Simulation summary

Compound; Space group; Method; Result; expt.
cubic radium osmium hydride Ra2OsH6; Fm-3m; r2SCAN; "electron density-of-states effective mass 7.1 m₀; effective density of states in the conduction band at 300 K 4.8e+20 cm⁻³; energy of the next conduction band above the lowest one 0.68 eV; hole mass 4.1 m₀; valence-band density-of-states effective mass 8.0 m₀; NV (300 K) 5.7e+20 cm⁻³"; -
orthorhombic CsHTe; Amm2; r2SCAN+rVV10; "me* along a 0.090 m₀; electron effective mass along [010] 21 m₀; c-axis electron effective mass 43 m₀"; -
rhombohedral Sc8SiTe4Se3; R-3m; r2SCAN; "average Bader volume of Sc 12.0 Å^3; average Bader volume of Si 31.2 Å^3; average Bader volume of Te 37.1 Å^3; average Bader volume of Se 30.1 Å^3"; -
Hf2BiSb; P4mm; r2SCAN; E_f -0.36 eV/atom; -
triclinic zirconium platinum oxide Zr6PtO; P-1; r2SCAN; "elastic constant C45 1.0 GPa; elastic constant C46 -2.6 GPa; elastic constant C56 12.2 GPa"; -
orthorhombic uranium oxide U3O8; Ama2; r2SCAN+U; "calculated minimum direct band gap 1.45 eV; calculated SOC-corrected band gap 1.11 eV"; U3O8 (Amm2): band gap 1.89 eV (film, UV-vis spectroscopy)
monoclinic copper ruthenium tantalum oxide CuRuTaO6; Pc; r2SCAN+U; E_f -1.84 eV/atom; -
rhombohedral potassium silver rhodium fluoride KAg2RhF6; R-3; r2SCAN + SOC; "spin-splitting energy ΔE (VB) 0.00 meV; valence-band spin-splitting constant 0.00 eV Å; spin-orbit-induced spin splitting in the conduction band 0.00 meV; coefficient α of the linear-in-k spin splitting in the conduction band 0.00 eV Å"; -
monoclinic CmBrCl2; Pm; r2SCAN+rVV10 shifted to the HSE06 gap; "n∞ 1.98; ε∞ 3.93; n at 589 nm 2.02; optical birefringence (λ → ∞) 0.050; birefringence Δn at 589 nm 0.054; Vd 36"; -
SrHgZnF6; P-31c; r2SCAN; "basal-plane hole effective mass 5.5 m₀; mh* along c 23 m₀"; -
tetragonal strontium nickel rhodium phosphide SrNiRhP2; I-4m2; r2SCAN; "⟨q_Bader⟩(Sr) 1.44 e; ⟨q_Bader⟩(Ni) 0.14 e; ⟨q_Bader⟩(Rh) -0.30 e; ⟨q_Bader⟩(P) -0.64 e"; -
monoclinic actinium nickel manganese oxide Ac2NiMnO6; C2/m; r2SCAN+U; average electron effective mass 0.80 m₀; -
monoclinic potassium manganese chromium selenide KMnCrSe3; P21/m; r2SCAN; magnetic moment 0.00 Bohr magnetons per atom; -
monoclinic NaYbAs2O7; C2; r2SCAN; "E_above_hull 4 meV/atom; energy of cohesion 4.66 eV/atom; density ρ 4.92 g/cc; energy of formation including the spin-orbit interaction -2.059 eV/atom"; -
tetragonal Pd15AuIn4 intermetallic; P4/mmm; r2SCAN; ρ × λ (worst axis) 18.5 ×10⁻¹⁶ Ω m²; -
rhombohedral silver hafnium bromide Ag2HfBr6; R-3; r2SCAN+rVV10; "⟨q_Bader⟩(Ag) 0.54 e; ⟨q_Bader⟩(Hf) 2.31 e; ⟨q_Bader⟩(Br) -0.57 e"; -
hexagonal La3Pt2AuIn3 intermetallic; P-62m; r2SCAN; "interband imaginary permittivity ε″ at 3 eV 12; interband imaginary permittivity ε″ at 5 eV 6.8"; -
tetragonal lanthanum rhodium tin antimonide La2Rh4SnSb3; P-4m2; r2SCAN; "ρ × λ (worst axis) 36.6 ×10⁻¹⁶ Ω m²; transport spin polarization Pt 12 %"; -
monoclinic BiBr2Cl; C2/m; r2SCAN+rVV10; "CB effective mass mn* within the layers 0.59 m₀; electron density-of-states effective mass 1.1 m₀; effective density of states in the conduction band at 300 K 2.8e+19 cm⁻³; energy of the next conduction band above the lowest one 0.58 eV; hole mass 1.4 m₀; hole effective mass parallel to the layers 1.7 m₀"; -
monoclinic Ca2FeSbO6; P21/m; r2SCAN+U; E_f -2.45 eV/atom; -
orthorhombic Y2ZrCo2 intermetallic; Immm; r2SCAN; "elastic constant C11 117 GPa; elastic constant C12 81.5 GPa; elastic constant C13 58.7 GPa; elastic constant C22 142 GPa; elastic constant C23 23.5 GPa; elastic constant C33 110 GPa"; -
monoclinic cerium thulium sulfide CeTmS3; P21/m; r2SCAN; mean atomic volume 22.9 Å³ per atom; CeTmS3 (Pnma): volume 22.97 Å³/atom (193 K, diffraction)
tetragonal TiPd9In2 intermetallic; P4/mmm; r2SCAN; "modulus of rigidity (G) 55.5 GPa; Young's modulus 150 GPa; Poisson's ratio ν 0.35; density ρ 11 g/cc; K 170 GPa; AU 1.4"; -
cubic ScTiNiCu intermetallic; F-43m; r2SCAN; "unscreened plasma energy of the conduction electrons 3.75 eV; energy of the lowest-lying plasmon 14.21 eV; plasmonic figure of merit −ε′/ε″ at 633 nm 0.27; solar absorptivity of the opaque material 44 %; light transmittance τv of a 10 nm layer 45 %; average interband ε₂ between 800 and 2500 nm 29"; -